r2SCAN meta-GGA predicts that the niobium selenide Nb2Se5 (Pbam, #55) has a calculated E_gap of 0.28 eV.
DFT (PBE) predicts that In3NPAs (P3m1, #156) (-1.5% uniaxial deformation along [0001]) has a calculated E_gap of 0.00 eV.
DFT (PBE) gives a 2D form of thallium bromide TlBr (both in-plane lattice constants changed by +1.6%) a calculated E_gap of 3.07 eV.
HSE06 hybrid DFT predicts that the zirconium hafnium oxide ZrHfO4 (I-4m2, #119) has a calculated E_gap of 5.67 eV.
HSE06 hybrid DFT predicts that Sn2TeS (P4/mmm, #123) has a calculated E_gap of 0.00 eV.
Experiment gives unstrained ZnSe0.5Te0.5 (alloy, F-43m) a band gap of 2.12 eV. HSE06@PBE predicts that Zn2SeTe (R3m, #160) ((0001) plane strained biaxially by +1%) has a calculated E_gap of 1.40 eV.
DFT (PBEsol) predicts that Hg3PO4Br (P213) has a calculated E_gap of 2.22 eV.
GW (G₀W₀@PBE) predicts that the tungsten molybdenum telluride WMoTe4 (P-6m2, #187) has a calculated E_gap of 1.09 eV.
r2SCAN meta-GGA gives the zinc indium aluminum oxide ZnInAlO4 (Imma, #74) (applied [100]–[001] shear of +2.25%) a calculated E_gap of 2.77 eV.
When MgTa2O6 (P42/mnm) is measured, the band gap is 4.28 eV (absorption edge in optical transmission). HSE06@PBE predicts that MgTa2O6 (P42/mnm) has a calculated E_gap of 4.80 eV.
PBE0 gives CsRbCl2 (P-3m1) (+2% biaxial strain in the (0001) plane) a calculated E_gap of 6.94 eV.
HSE06 hybrid DFT gives HgZnSSe (Pmm2, #25) a calculated E_gap of 1.15 eV.
Experimentally, unstrained TaNO (P21/c) has a band gap of 2.5 eV (approximate value). HSE06@PBE gives beta-TaNO (+1% uniaxial deformation along [100]) a calculated E_gap of 3.32 eV.
DFT (PBEsol) gives Cd2Sb2O7 (Fd-3m, #227) (+3% [001] uniaxial strain, lateral dimensions fixed) a calculated E_gap of 0.31 eV.
WC gives the nickel platinum silicide NiPt6Si (P4/mmm, #123) a calculated E_gap of 0.00 eV.
HSE06 hybrid DFT predicts that Cd4S3Se (Amm2, #38) has a calculated E_gap of 1.79 eV.